First-principles data

crystal & symmetry & system & method & remark & result & observed \\
\hline
Cs₂SnBr₆ & Fm3̄m & - & DFT (r2SCAN) & - & volume 36.7 Å³/atom & - \\
InGaO₃ & R3c & - & SevenNet-l3i5 (machine-learned potential) & - & lowest optical phonon at the zone centre (negative if imaginary) 128.3 cm⁻¹ & - \\
Mn6IrPt & P-6m2 & +0.5% biaxial strain in the (0001) plane & DFT-PBE & - & density of states at the Fermi level 0.787 states/eV per atom; energy relative to the unstrained cell 1.046 meV/atom; mean in-plane stress, positive in tension 2.744 GPa & - \\
L12 Fe₃Ni & Pm3̄m & - & DFT-PBE & doubtful & mean Fermi velocity 2.721 10⁵ m/s & - \\
Ga₂AlAs₃ & Imm2 & (001)-plane biaxial strain: -0.8% & PBE+D3(BJ) & - & volume 22.9 Å³/atom & - \\
Mg₃ZnO₄ & Pm3̄m & P = 20 GPa & DFT (LDA) & - & volume 8.3 Å³/atom & - \\
Ge₃C & P6₃mc & - & DFT-PBE & - & density of states within about 0.2 eV of the Fermi level 0.177 states/eV per atom; shear modulus (Hill average) 46.80 GPa; Young's modulus (Hill average) 118.2 GPa; elastic constant C11 129.0 GPa; elastic constant C12 56.80 GPa; elastic constant C13 44.64 GPa & - \\
SiGe & Pmma & - & DFT-PBE & - & volume 22.1 Å³/atom & - \\
CdGe2HfO5 & P3m1 & on the lattice of ZnGe2HfO5 & rVV10 & - & calculated band gap 0.00 eV & - \\
Y₂InN₃ & P3̄m1 & - & DFT-PBEsol & - & mean electron mass 0.42 m_e & - \\
RbNaO8I2 & R3m & - & PBE0@PBE & - & calculated smallest direct gap 5.211 eV & - \\
MnPtSn & P4₂/mmc & - & revTPSS & - & density of states within about 0.2 eV of the Fermi level 0.436 states/eV per atom; spin polarisation near the Fermi level -14.11 %; largest spin moment on one atom 4.103 μB & MnPtSn (cubic half-Heusler, F-43m): ordered moment 3.52 μB (for Mn, 2 K, powder neutron diffraction) \\